Simulation summary

When AgCdGaTe3 [Cm] is calculated with r2SCAN, the κ_lat along the a axis at 300 K from the phonon Boltzmann equation in r2SCAN is 1.71 W m-1 K-1, the lattice thermal conductivity along the b axis at 300 K (BTE, r2SCAN) is 2.18 W m-1 K-1, the lattice thermal conductivity κL in the c direction at 300 K from the phonon BTE with the r2SCAN functional is 1.81 W m-1 K-1, the phonon MFP at 50% of cumulative κL at 300 K from the Boltzmann transport equation with r2SCAN is 69.1 nm, the directionally averaged lattice thermal conductivity κl at 300 K for a monoisotopic composition (Peierls–Boltzmann equation, r2SCAN) is 1.90 W m-1 K-1 and the Γ_4ph/Γ_total of heat-carrying phonons at 300 K (r2SCAN, BTE) is 25.4 %.

Experimentally, NiSi3P4 (I-42m) has a thermal conductivity of 10 W/(m K) (polycrystal, 300 K, PPMS thermal transport option). When NiSi3P4 [I-42m] is calculated with r2SCAN, the κ_lat along the a axis at 300 K from the phonon Boltzmann equation in r2SCAN is 48.62 W m-1 K-1, the lattice thermal conductivity along the b axis at 300 K (BTE, r2SCAN) is 48.62 W m-1 K-1, the lattice thermal conductivity κL in the c direction at 300 K from the phonon BTE with the r2SCAN functional is 41.94 W m-1 K-1, the phonon MFP at 50% of cumulative κL at 300 K from the Boltzmann transport equation with r2SCAN is 228.2 nm, the directionally averaged lattice thermal conductivity κl at 300 K for a monoisotopic composition (Peierls–Boltzmann equation, r2SCAN) is 48.30 W m-1 K-1 and the Γ_4ph/Γ_total of heat-carrying phonons at 300 K (r2SCAN, BTE) is 4.5 %.